Sr3P4O13 (P-1): calculated and measured properties

Volume
- experiment: 13.49 Å³/atom (diffraction)
- calculated, r²SCAN: 13.5 Å³/atom